Task: estimate the HSE06 result for P4N6O (space group Pnnm).
Answer: lattice parameter a 6.124 angstrom, b lattice parameter 6.855 angstrom, lattice parameter c 6.827 angstrom, crystal density 2.595 g/cm³ and mean nearest-neighbour (NN) spacing 1.577 angstrom

Q: What does PET-OMat-S (machine-learned potential) give for Cr3GaC2 (space group P63/mmc) (-0.5% uniaxial strain along [11-20])?
A: The average volume per atom is 10.3 Å³/atom.

Q: What does PBEsol+DMFT give for La2Rh4Si4ON (space group P4/mmm)?
A: The largest local d moment surviving at long times in the paramagnet is 0.009 Bohr magnetons, the max. d-shell μ_inst is 1.154 Bohr magnetons and the effective mass enhancement is 1.027.

Task: estimate the HSE06 result for NaBiZr2O6 (space group C2/m).
Answer: theoretical minimum direct band gap 4.383 eV and directionally averaged hole effective mass (harmonic mean) 1.541 m_e

Task: estimate the PBEsol result for MnCoSn2 (space group P6/mmm) (spins up-up-down).
Answer: magnetization M 0.17 μB per atom

Q: What does r²SCAN give for In3Al2GaN5As (space group Cm) (-1% uniaxial strain along [010])?
A: The near-Fermi-level density of states (DOS, window half-width ≈ 0.4 eV) is 0.078 states/eV per atom, the total energy per atom referenced to zero strain is 0.865 meV per atom and the σ (uniaxial, tension positive) is -1.775 GPa.

Task: estimate the evGW0@r2SCAN result for ordered Mg0.5Zn0.5GaAlO4 (space group Imm2) (-0.5% biaxial strain in the (001) plane).
Answer: photon energy at which the absorption coefficient reaches 10 μm⁻¹ 7.113 eV, 589 nm reflectivity 6.795 %, real refractive index (589 nm) 1.705, extinction coefficient at 589 nm 0.000, real refractive index (193 nm) 1.955 and extinction coefficient at 193 nm 0.011

Q: What does r2SCAN+rVV10 give for Y2Ni3 (space group Cmce)?
A: The E_form is -0.37 eV per atom.

Task: estimate the PBEsol result for Sr2In6Si (space group P-3m1).
Answer: bulk elastic modulus 44 GPa

Q: What does OFR2 give for simple hexagonal Si (space group P6/mmm) (started as Cmcm)?
A: The near-Fermi-level density of states (DOS, window half-width ≈ 0.4 eV) is 0.390 states/eV per atom and the energy per atom referenced to the P6/mmm structure is 2.35 meV per atom.

Task: estimate the optPBE-vdW result for MnFe3In4 (space group P4/mmm).
Answer: near-Fermi-level density of states (DOS, window half-width ≈ 0.2 eV) 1.006 states/eV per atom, DOS spin polarization near EF -61.18 % and highest spin magnetic moment among all atomic sites 3.166 Bohr magnetons

As measured, KNbO3 (Amm2) has a refractive index of 2.3.
Task: estimate the AK13 result for cubic perovskite potassium metaniobate.
Answer: photon energy at which the absorption coefficient reaches 10 μm⁻¹ 2.740 eV, 589 nm reflectivity 20.16 %, real refractive index (589 nm) 2.630, extinction coefficient at 589 nm 0.000, real refractive index (193 nm) 1.532 and extinction coefficient at 193 nm 0.748

Q: What does PBEsol give for Nb4Mo3Ni2 (space group P-3m1) (-0.75% uniaxial strain along [1-100])?
A: The near-Fermi-level density of states (DOS, window half-width ≈ 0.2 eV) is 1.095 states/eV per atom, the total energy per atom referenced to zero strain is 0.408 meV per atom and the σ (uniaxial, tension positive) is -1.264 GPa.

Task: estimate the DD-r2SCANH result for C4H12Al2B12Cl12 (space group P21/c) (at 3 GPa).
Answer: theoretical minimum direct band gap 5.679 eV

Q: What does PBEsol give for Ruddlesden-Popper Ba4Pb3O10?
A: The near-Fermi-level density of states (DOS, window half-width ≈ 0.4 eV) is 0.456 states/eV per atom.

Task: estimate the PET-MAD-S 1.6 (machine-learned potential) result for Hf3GeC2 (space group P63/mmc).
Answer: second-order elastic constant C44 145.6 GPa, isotropic Poisson ratio (VRH) 0.232, vL (polycrystal) 5.255 km/s, S-wave velocity of the polycrystalline material 3.104 km/s and ΘD (elastic) 417.9 K

Experiment gives CsO4Cl (Pnma) a formation enthalpy of -443.1 kJ/mol (298.15 K, evaluated thermochemical table).
Task: estimate the r2SCAN+D4 result for CsO4Cl (space group P42/nmc) (remark: doubtful: it includes the strain energy of another functional's geometry).
Answer: E_form -0.79 eV per atom

Q: What does r²SCAN give for In8NAs7 (space group R3) (+3% shear strain between [1-100] and [0001])?
A: The mean nearest-neighbour (NN) spacing is 2.494 angstrom, the distance from arsenic to the closest atom in its first coordination shell is 2.597 angstrom and the longest As bond length in the first coordination shell is 2.809 angstrom.

Task: estimate the PET-OMat-S (machine-learned potential) result for Hf2Mn4Al3 (space group P-3m1).
Answer: average volume per atom 14.2 Å³/atom

Task: estimate the SevenNet-0 (machine-learned potential) result for TiMoTaO6 (space group P-31c) (+1.5% uniaxial strain along [11-20]).
Answer: average volume per atom 11.8 Å³/atom

Task: estimate the GAM result for LiNbRuPb (space group F-43m).
Answer: CBM effective mass 0.51 m_e

Q: What does PBEsol give for La2AgHg (space group Fm-3m)?
A: The E_form is -0.38 eV per atom.

Task: estimate the r²SCAN result for Cu4Sb6N12O (space group I-43m).
Answer: theoretical E_gap 0.00 eV

When PuB6 (Pm-3m) is measured, the volume is 10.14 Å³/atom (diffraction).
Task: estimate the HSE06 result for plutonium hexaboride (PuB6) (space group P4/mmm).
Answer: average volume per atom 9.9 Å³/atom

Task: estimate the PBEsol result for CaK2I4 (space group C2/m).
Answer: mean distance d_avg of the 8 nearest atoms from the K site 3.641 angstrom

Q: What does r2SCAN+rVV10 give for C14H24N2NiO15P4 (space group C2/c) (+2% biaxial strain in the (001) plane, other dimensions held)?
A: The magnetization M is 0.03 μB per atom.

Task: estimate the evGW0@r2SCAN result for Ti4Co3IrBi4 (space group P-43m).
Answer: theoretical E_gap 1.13 eV

Q: What does rev-vdW-DF2 give for 4Hc-tantalum(IV) selenide (+1% biaxial strain in the (0001) plane, other dimensions held)?
A: The near-Fermi-level density of states (DOS, window half-width ≈ 0.4 eV) is 0.686 states/eV per atom, the total energy per atom referenced to zero strain is 2.833 meV per atom and the avg. in-plane stress (+ = tension) is 2.017 GPa.

Q: What does mBEEF give for CaPbSn2Te4 (space group Cmmm) (remark: doubtful: it includes the strain energy of another functional's geometry)?
A: The total energy with respect to the P2/m-ordered phase is -10.47 meV per atom.

Task: estimate the PET-OMat-S (machine-learned potential) result for BaSrRhSn (space group R3m).
Answer: average volume per atom 40.5 Å³/atom

Task: estimate the PBEsol result for MgNa2SnS4 (space group P-42m) (remark: doubtful: two programs disagree under PBEsol).
Answer: directionally averaged hole effective mass (harmonic mean) 1.428 m_e

Task: estimate the PET-OMat-S (machine-learned potential) result for Pt2NiTi3 (space group R3m).
Answer: average volume per atom 18.0 Å³/atom